{"formula": "Br1 Na1 O2 S1", "sg": "P21/m", "case": "(010) surface plane, 11.0 Å film", "xc": "HSE06", "theoretical bandgap [eV]": 2.44}
{"formula": "Ir1 Rh1 Ti4", "sg": "P4/mmm", "case": "(101) surface plane, 8.7 Å film", "xc": "SG4", "theoretical bandgap [eV]": 0.00}
{"formula": "CdHg2S3", "sg": "Imm2", "case": "(100) surface, 10.4 Å film", "xc": "WC", "theoretical bandgap [eV]": 1.01}
{"formula": "RhNi4Cu4", "sg": "I4/mmm", "case": "(001) surface, 5.3 Å film", "xc": "WC", "theoretical bandgap [eV]": 0.00}
{"formula": "B2 Ba2 Cd1 O6", "sg": "C2/m", "xc": "HSE06", "theoretical bandgap [eV]": 4.99}
{"formula": "H1 Na1 S1", "sg": "R3m", "case": "(11-20) surface plane, 6.6 Å film", "xc": "HSE06", "theoretical bandgap [eV]": 4.09}
{"formula": "alpha-UO3", "sg": "P-3m1", "case": "(10-10) surface plane, 19.5 Å film", "xc": "HSE06", "remark": "doubtful", "theoretical bandgap [eV]": 3.03, "experiment": "UO3 (P-3m1): band gap 2.26 eV (film, UV-vis spectroscopy)"}
{"formula": "CaFeC", "case": "(100) film, about 12 Å thick (on the ordered crystal's own axes), with Y for the outermost Ca", "xc": "HSE06", "theoretical bandgap [eV]": 0.00}